Computed values

compound & space group & system & theory & remark & result & experiment \\
\hline
Ag3Sr6Te14Tl & P6_3/mcm, no. 193 & - & HSE06 & - & theoretical min. direct gap 1.38 eV & - \\
HfLi2MgN8Y2Zr3 & P1, no. 1 & - & r2SCAN & - & magnetic moment 0.0 Bohr magnetons per atom & - \\
bixbyite Ga2O3 & - & temperature: 300 & r2SCAN & - & κ_L along c at room temperature (r2SCAN-BTE) 9.11 W/m·K; r2SCAN isotope effect P = (κ_pure − κ_nat)/κ_nat on the lattice thermal conductivity at room temperature 0.9 % & Ga2O3 (β, C2/m): thermal conductivity 21 W/(m K) \\
BiZn(OH)Te2·5H2O & Cm & - & optB86b-vdW & - & mass density 3.74 g/cm^3; energy relative to competing phases 34 meV/atom & - \\
Bi3Sn & Im-3m, no. 229 & - & r2SCAN+rVV10 & - & current spin polarisation (positive for majority spin) 0.00 %; root-mean-square Fermi speed ⟨v_F²⟩^(1/2) 12.99 10⁵ m/s; minimum directional plasma frequency 8.22 eV; resistivity × mean free path (ρλ) 10.1 10⁻¹⁶ Ω m²; ρλ along the best axis 10.1 10⁻¹⁶ Ω m²; ρ × λ (worst-case axis) 10.1 10⁻¹⁶ Ω m² & - \\
YSnGeSi6O & R-3m & - & r2SCAN & - & incompressibility 89 GPa & - \\
FNa4 & R-3m, no. 166 & - & r2SCAN & - & electrical resistivity due to phonon scattering at room temperature along the least resistive direction 2.89 micro-ohm cm & - \\
B2C2W3 & P6_3/mmc, no. 194 & - & r2SCAN & - & incompressibility 371 GPa & - \\
Cu5V2O10 & P21/c & - & r2SCAN+U & without LO-TO splitting & maximum zone-center phonon frequency (no LO-TO splitting) 983 1/cm & - \\
Ba8Fe7GaO28Si4 & P2, no. 3 & compare: mixture & RPBE against the same mixture relaxed again & - & E_RPBE(compound) − E_RPBE(competing-phase mixture) -11 meV/atom & - \\
UB2 & P6/mmm & - & r2SCAN & - & modulus of rigidity 213.7 GPa; tensile modulus 476 GPa & shear modulus 130 GPa, Young's modulus 316.3 GPa (polycrystal, resonant ultrasound) \\
Zr3C2N & P-3m1 & - & PBEsol & - & electrical resistivity due to phonon scattering at room temperature along the least resistive direction 10.24 micro-ohm cm; resistivity anisotropy ρ_max/ρ_min 1.55; electron-phonon resistivity at 77 K in the Ziman approximation 0.65 micro-ohm cm; phonon-limited (1/ρ)(dρ/dT) at room temperature 0.500 % per K; Drude transport lifetime τ_tr at room temperature 15.8 fs; DFT-PBEsol intraband plasma frequency 5.17 eV & - \\
AgGaP4Si2 & I-42m, no. 121 & - & r2SCAN+rVV10 & - & ΔH_f -0.2 eV per atom & - \\
As2Be8P4Yb & Immm, no. 71 & - & r2SCAN & - & incompressibility 86 GPa & - \\
HfLi2NiO4 & P2/m, no. 10 & - & r2SCAN+U & - & ΔH_f -2.6 eV per atom & - \\
ordered Cs0.5Rb0.5Al3GeSb2 & Pm, no. 6 & temperature: 300 & Boltzmann equation in the hybrid HSE06 & k-mesh untested & mean phonon thermal conductivity at room temperature from Boltzmann transport with the HSE06 hybrid functional 0.85 W/m·K; HSE06-BTE phonon thermal conductivity at room temperature, minimised over all directions 0.84 W/m·K; κ_L anisotropy (max/min) at room temperature from the HSE06 phonon BTE 1.03 & - \\
Ba2O8Pd3 & R-3m, no. 166 & - & r2SCAN & - & incompressibility 111 GPa & - \\
BiF6NaTl2 & P2_1/c, no. 14 & - & r2SCAN & - & volume 18 Å³ per atom & - \\
tetragonal Mo5Si3 & I4/mcm & (001) surface & r2SCAN & - & surface energy per unit area 2.4 J/m^2 & - \\
ordered MnGe0.25Si0.75 & Pm, no. 6 & - & r2SCAN & - & magnetic moment 0.0 Bohr magnetons per atom & - \\
S15Tm11 & C2/m, no. 12 & - & r2SCAN & - & current spin polarisation (positive for majority spin) 0.00 %; minimum directional plasma frequency 0.37 eV; largest principal value of the plasma frequency tensor 3.09 eV; resistivity × mean free path (ρλ) 46.7 10⁻¹⁶ Ω m²; ρλ along the best axis 31.3 10⁻¹⁶ Ω m²; root-mean-square Fermi speed ⟨v_F²⟩^(1/2) 6.05 10⁵ m/s & - \\
Be2GeS4 & I-42m, no. 121 & temperature: 300 & r2SCAN & - & κ_L along c at room temperature (r2SCAN-BTE) 30.77 W/m·K & - \\
N3Y2Zr & P-3m1, no. 164 & (10-12) face & r2SCAN & - & vacuum work function 1.7 eV & - \\
CdTe2Tl2 & Ibam, no. 72 & - & r2SCANh & - & theoretical bandgap energy 1.5 eV & - \\